Simulation summary

Sn3SiO8 [Immm], +2.25% biaxial strain in the (001) plane, other dimensions held by GGA-PBEsol -> harmonic mean of the directional hole effective masses 1.439 m0, elastic strain energy 17.45 meV atom⁻¹, average in-plane stress (σxx + σyy)/2 (tensile > 0) 11.07 GPa
cubic BaSrHfNbO6 [F-43m] by GGA-PBEsol -> cell volume per atom 14 Å³/atom
rhombohedral sodium hafnium molybdenum oxide (Na2HfMoO6) [R3] by GGA-PBE (remark: doubtful) -> harmonic mean of the directional hole effective masses 3.188 m0
Sn2SSe [P4/mmm] by SevenNet-0 (machine-learned potential) -> cell volume per atom 26 Å³/atom
orthorhombic strontium scandium niobium oxide (Sr2ScNbO6) [Amm2], -3% biaxial strain in the (010) plane by GGA-PBEsol -> calculated lowest direct bandgap 1.172 eV
cubic perovskite YAlO3 by HSE06@PBE -> calculated lowest direct bandgap 5.382 eV
hexagonal vanadium nitride (VN) [P6_3/mmc], on the lattice of MoN by r²SCAN -> calculated bandgap energy 0.0 eV [experiment: unstrained VN (NaCl type, Fm-3m): band gap = 0 eV (a metal, no gap)]
bcc Nb by AM05 -> DOS within ~0.2 eV of EF 1.523 states/eV per atom, ⟨vF⟩ 5.574 10⁵ m/s
monoclinic hafnium tin sulfide (HfSn2S6) [C2/m], at 3 GPa by GGA-PBEsol (remark: doubtful: the gap is so narrow that the bands may be crossed or inverted) -> calculated lowest direct bandgap 0.562 eV
orthorhombic ordered In0.5Sc0.5N [Pna2_1] by PET-OMAD-S (machine-learned potential) -> cell volume per atom 15 Å³/atom
Mo6Co7 μ phase, +1.6% biaxial strain in the (0001) plane, other dimensions held by GGA-PBEsol (remark: doubtful) -> elastic strain energy 12.41 meV atom⁻¹
monoclinic GaNbP2I2 [P2/m] by PBE+D3(BJ) -> average of the 4 shortest interatomic distances from the Ga site 2.413 angstrom
orthorhombic ordered W0.75Mo0.25SeTe [Pmm2] by PET-MAD-S 1.6+D3(BJ) (machine-learned potential) -> cell volume per atom 23 Å³/atom
tetragonal ordered AlAs0.5Sb0.5 [P-4m2] by LDA -> harmonic mean of the directional hole effective masses 0.159 m0
cubic iron lead tantalum oxide (FePb2TaO6) [Fm-3m], +1% biaxial strain in the (111) plane by PET-OMat-S (machine-learned potential) -> elastic strain energy 1.490 meV atom⁻¹, average in-plane stress (σxx + σyy)/2 (tensile > 0) 1.291 GPa
monoclinic PtNiGeSi [Pm] by r²SCAN -> DOS within ~0.2 eV of EF 0.235 states/eV per atom
rhombohedral YAgSeTe [R3m] by PBE+D3(BJ) -> E_form -1.0 eV/atom
zinc-blende CdTe [F-43m] by PBE+D3(BJ) -> G_VRH 13.06 GPa, Young's modulus (Voigt–Reuss–Hill average) 35.39 GPa, C11 50.83 GPa, C12 35.58 GPa, C44 18.72 GPa [experiment: shear modulus = 13.9 GPa (polycrystal), Young's modulus = 37 GPa (zincblende), C11 = 53.5 GPa (cubic), C12 = 36.8 GPa (cubic, single crystal), C44 = 19.9 GPa (cubic, single crystal)]
In4N3As [Amm2] by GGA-PBE -> crystallographic density Dx 6.269 g/cm³, average nearest-neighbor distance ⟨dNN⟩ 2.259 angstrom, lattice parameter a 3.705 angstrom, cell length b 7.622 angstrom, lattice parameter c 10.81 angstrom, average of the 4 shortest interatomic distances from the N site 2.253 angstrom
tetragonal Re2Zn intermetallic [I4/mmm] by GGA-PBEsol -> E_form 0.1 eV/atom
antifluorite Mg2Ge [Fm-3m] by GGA-PBE -> calculated bandgap energy 0.2 eV [experiment: band gap = 0.57 eV (0 K, indirect)]
monoclinic WReSeTe3 [Pm] by optB88-vdW -> E_form -0.1 eV/atom
tetragonal Th2N2Te [I4/mmm] by LDA -> lowest q = 0 optical phonon frequency ν_opt (minus sign if imaginary) 71.58 cm-1, average high-frequency dielectric constant 10.22, isotropically averaged refractive index n(λ → ∞) 3.197, Δn (ne − no) -0.307
cubic iron chloride (FeCl2) [Fm-3m] by LDA (VWN) (remark: not the ground state) -> total magnetic moment per atom 1.3 μB/atom [experiment: FeCl2 (R-3m): saturation moment per atom = 1.467 μB (single crystal, in a saturating field, 4.2 K, saturation magnetisation above the metamagnetic transition)]
hexagonal PtAu intermetallic [P-6m2], +0.75% biaxial strain in the (0001) plane by revPBE -> calculated bandgap energy 0.0 eV [experiment: unstrained Au0.5Pt0.5 (alloy): band gap = 0 eV (metallic, no gap)]
tetragonal barium hafnium sulfide (BaHfS3) [P4mm] by GGA-PBEsol -> E_form -1.9 eV/atom
rhombohedral titanium niobium nitride (Ti3Nb2N5) [R-3m], +1.2% shear strain between [11-20] and [0001] by MACE-MPA-0 (machine-learned potential) -> elastic strain energy 0.889 meV atom⁻¹, shear stress σs 2.362 GPa
orthorhombic tungsten molybdenum iridium oxide (W2MoIrO8) [Cmm2] by PW91 -> cell volume per atom 11 Å³/atom
gallium telluride (GaTe), isolated sheet, +3% uniaxial strain in its plane, at right angles to a shortest lattice vector by GGA-PBE -> calculated bandgap energy 1.3 eV
CuAu-ordered GaSb0.5As0.5 [P-4m2] by GGA-PBEsol -> C44 43.63 GPa, isotropic Poisson ratio (VRH) 0.253, HV (empirical estimate) 5.248 GPa, aggregate compressional wave velocity VP 4.388 km/s, shear sound speed (polycrystalline) 2.524 km/s, elastic-constant Debye temperature TD 283.2 K
scheelite-type KO4I by MS2 (remark: doubtful: it includes the strain energy of another functional's geometry) -> E_form -0.6 eV/atom [experiment: formation enthalpy = -467.2 kJ/mol (298 K)]
cubic Ag2O [Pn-3m] by HSE03 -> calculated lowest direct bandgap 0.877 eV [experiment: band gap = 1.46 eV]